First-principles data

* α-MnAs: DFT (LDA) volume 13.7 Å³ per atom; vs experiment: MnAs (Pnma): volume = 16.73 Å³/atom (diffraction)
* tetragonal BiOI, on the r2SCAN+rVV10 structure: r²SCAN with spin-orbit coupling calculated band gap 1.52 eV; vs experiment: band gap = 1.79 eV (matlockite (PbFCl) type)
* NbS₂Cl₂ (C2/m): MS2 formation energy -1.14 eV per atom
* cubic EuF₂: revPBE lattice constant a 5.967 Å; vs experiment: a = 5.84 Å (fluorite, nearest to 1:2 stoichiometry obtained, may contain some trifluoride)
* Na3Li(SO4)2·6H2O (R3c): BLYP elastic constant C33 48.7 GPa, elastic constant C44 12.3 GPa, elastic constant C66 13.9 GPa
* Heusler Ni₂NbSn: PBE0 volume 14.4 Å³ per atom; vs experiment: volume = 14.58 Å³/atom (diffraction)
* Os₂Si₃ (Pbcn): MACE-MPA-0 (a learned potential that was trained on PBE), at its own relaxed structure and not DFT's formation energy -0.43 eV per atom; vs experiment: formation enthalpy = -49.5 kcal/mol (298 K)
* CrOCl (Pmmn): vdW-DF-cx elastic constant C33 18.5 GPa, elastic constant C44 9.3 GPa, elastic constant C66 41.8 GPa
* orthorhombic LaFeO₃: HSEsol lattice constant a 5.527 Å, lattice constant b 7.775 Å, lattice constant c 5.493 Å; vs experiment: a = 5.555, b = 5.56, c = 7.851 Å (orthorhombic perovskite, 300 K, Pbnm setting, powder XRD, on the paper's own axes)
* Zr₂Ga (I4/mcm): r²SCAN+D3 formation energy -0.54 eV per atom; vs experiment: formation enthalpy = -160 kJ/mol (give or take 0.022, by direct synthesis calorimetry)
* K2Mn(SO4)2·2H2O (P-1): BEEF-vdW formation energy -1.48 eV per atom; vs experiment: K2Mn(SO4)2(H2O)2 (phase not stated): formation enthalpy = -743.7 kcal/mol (298 K)
* La₂ZrS₅ (Pnma): revPBE+D3 volume 20.9 Å³ per atom; vs experiment: volume = 21.71 Å³/atom (100 K, diffraction)
* YGa (Cmcm): r²SCAN0 volume 23.9 Å³ per atom; vs experiment: volume = 23.79 Å³/atom (diffraction)
* In₂BP₃O₁₂ (P6₃/m): PBE+D3 calculated band gap 4.00 eV
* WCl₄ (C2/m): optB88-vdW spin moment of W 0.00 μB
* ZnO: revPBE electronic permittivity 5.16; vs experiment: electronic permittivity = 3.72 (2H)